Calculated properties

Q: What does DFT (r2SCAN) give for KScSn2O6 (C2/m)?
A: The calculated band gap is 3.54 eV.

Task: estimate the DFT (r2SCAN) result for FeTe (Amm2).
Answer: volume 21.6 Å³/atom
Experiment gives FeTe (P63/mmc) a volume of 17.67 Å³/atom (diffraction).

Task: estimate the r2SCAN+rVV10 result for NaZr₃AsS₄ (P3m1).
Answer: net magnetic moment 0.00 μB/atom

Q: What does DFT (r2SCAN) give for Li₂C₂ (Immm)?
A: The formation energy is -0.08 eV/atom.
As measured, Li2C2 (Immm) has a formation enthalpy of -0.154 eV/atom (orthorhombic).

Q: What does DFT (r2SCAN) give for HoCuAsH (P4/nmm)?
A: The volume is 14.4 Å³/atom.

Task: estimate the hybrid DFT (HSE06) result for beta-Ga₂O₃ (C2/m).
Answer: formation energy -1.96 eV/atom
In experiments on it, the formation enthalpy is -1089.1 kJ/mol (β, monoclinic).

Q: What does DFT (r2SCAN) give for La3SiH4 (P4/mmm)?
A: The volume is 17.5 Å³/atom.

Q: What does r2SCAN+rVV10 give for TlTaBr₆ (C2/c)?
A: The volume is 30.3 Å³/atom.

Q: What does DFT (PBEsol) give for Ca₂Al₅Si (P4/mmm)?
A: The volume is 18.8 Å³/atom.

Task: estimate the r2SCAN+rVV10 result for NiP₈ (Cm).
Answer: density 3.24 g/cm³, cohesive energy 3.80 eV/atom and states at Fermi level 0.02 per eV per atom

Q: What does r2SCAN, from the elastic constants give for Li₂AlF₅ (C2/m)?
A: The longitudinal sound speed of a polycrystal is 6.09 km/s, the shear sound speed of a polycrystal is 3.50 km/s and the Debye temperature from the elastic constants is 512 K.

Task: estimate the DFT (r2SCAN) result for RbK₂(TeO₃)F (Cm) (gap: HSE06, wavelength: 532, thickness: 500).
Answer: calculated Kane energy of the transition across the least direct gap 2.84 eV

Task: estimate the r2SCAN+D4 result for ordered Hf₀.₅Ti₀.₅Cl₂ (P1).
Answer: density 4.55 g/cm³ and energy above competing phases 52 meV/atom

Q: What does r2SCAN+rVV10 give for Zr₂Ni₂GaSb (P4̄m2)?
A: The formation energy is -0.78 eV/atom.

Q: What does optB86b-vdW give for orthorhombic TlF (Pbcm)?
A: The volume is 21.5 Å³/atom.
Experiment gives it a volume of 21.68 Å³/atom (diffraction).

Task: estimate the r2SCAN+D4 result for 2H-NbSe₂ (P6₃/mmc) (remark: the magnetic order is undecided).
Answer: net magnetic moment 0.29 μB/atom

Task: estimate the DFT (r2SCAN) result for IrPt₃B₂ (Pm).
Answer: density 17.32 g/cm³, energy above competing phases 66 meV/atom, cohesive energy 6.31 eV/atom and states at Fermi level 0.41 per eV per atom

Q: What does r2SCAN, of the electrons alone give for NaBa₂TlPo₄ (I4̄2m)?
A: The birefringence is 0.014 and the refractive index is 3.276.

Task: estimate the DFT (PBEsol) result for BaPt₂Bi₂ (I4/mmm) (wavelength: 633, thickness: 10).
Answer: yellowness b* 11, chroma C* 11, share of sunlight that a flat surface absorbs 47 %, transmittance of daylight through a film 10 nm thick 28 %, width of the hyperbolic range of photon energy 0.00 eV and contrast of the reflectance between polarisations at 633 nm 12 points

Task: estimate the hybrid DFT (HSE06) result for CsPt₂S₃ (R3̄m).
Answer: calculated least direct gap 2.20 eV

Q: What does DFT (r2SCAN) give for NaZn₄Al (P6̄m2)?
A: The resistivity at 300 K of a square wire 8 nm wide in r2SCAN is 20.2 μΩ cm.

Q: What does DFT (r2SCAN) give for Li₄FeSb₂ (P4₁22)?
A: The mean electron effective mass is 1.45 m_e.

Q: What does anisotropic Eliashberg theory in PBEsol give for LaYTe (I4/mmm)?
A: The superconducting temperature by anisotropic Eliashberg theory is 0.4 K.

Q: What does hybrid DFT (HSE06) give for B8 BaO?
A: The calculated band gap is 3.80 eV.
In the lab, BaO (phase not stated) shows a band gap of 3.8 eV (123 to 303 K).

Q: What does r2SCAN+rVV10 give for TiSnPo (P4/nmm)?
A: The calculated band gap is 0.00 eV.

Task: estimate the DFT (r2SCAN) result for BaGeF₆ (R3̄m).
Answer: electronic permittivity 2.27

Task: estimate the DFT (r2SCAN) result for NiTe₂ (Pa3̄).
Answer: net magnetic moment 0.00 μB/atom

Task: estimate the DFT (r2SCAN) result for ordered Ba₀.₅Ca₀.₅H₂ (Pmc2₁).
Answer: net magnetic moment 0.00 μB/atom

Q: What does rev-vdW-DF2 give for CdZnOF₂ (Cc)?
A: The density is 5.72 g/cm³ and the energy above competing phases is 110 meV/atom.

Task: estimate the r2SCAN+rVV10 result for Sr₂PbSe₃ (P3̄m1).
Answer: net magnetic moment 0.00 μB/atom

Q: What does r2SCAN+rVV10 give for AgInSiTe₄ (I4̄)?
A: The density is 5.72 g/cm³, the energy above competing phases is -7 meV/atom and the cohesive energy is 3.19 eV/atom.

Q: What does r2SCAN+rVV10 give for Tl₄V₂O₇ (R3̄m) (remark: or more)?
A: The electron mass in the heaviest direction is 50 mₑ.